Q: What does r2SCAN give for NiAgI<sub>4</sub> in C2, #5 (remark: doubtful: it includes the strain energy of another functional's geometry)?
A: The energy of formation is -0.32 eV/atom.

Q: What does r2SCAN give for Na<sub>2</sub>SiMoN<sub>4</sub> in I-4, #82?
A: The mean electron mass is 1.55 m_e.

Task: estimate the rev-vdW-DF2 result for Cs2PbF2I4 in I4/mmm.
Answer: computed band gap 0.43 eV

Q: What does MACE-MPA-0 (machine-learned potential) give for Sn<sub>2</sub>IrLiO<sub>6</sub> in R3, #146?
A: The lowest optical phonon at the zone centre (negative if imaginary) is 116.8 cm⁻¹.

Q: What does v2-sregTM give for MnLuOTe<sub>2</sub> in C2/m, #12?
A: The net moment is 0.81 μB/atom.

Q: What does HSE06+D3(BJ) give for C<sub>4</sub>H<sub>6</sub>N<sub>4</sub>O<sub>3</sub>S<sub>2</sub> in P-1, #2 (at 4 GPa) (remark: doubtful: the cell isn't fully relaxed)?
A: The volume is 9.0 Å³/atom.
Experiment gives C4H6N4O3S2 (P-1) at ambient pressure a volume of 10.81 Å³/atom (100 K, diffraction).

Task: estimate the r2SCAN result for FeRh4ZnSn2 in P4/mmm (remark: not the ground state; without LO-TO splitting).
Answer: top optical phonon 228 cm-1

Q: What does MACE-MPA-0+D3(BJ) (machine-learned potential) give for SiSe<sub>2</sub> in P-3m1, #164 (-3% uniaxial strain along [11-20])?
A: The volume is 20.4 Å³/atom.
Experiment gives unstrained SiSe2 (Ibam) a volume of 28.28 Å³/atom (diffraction).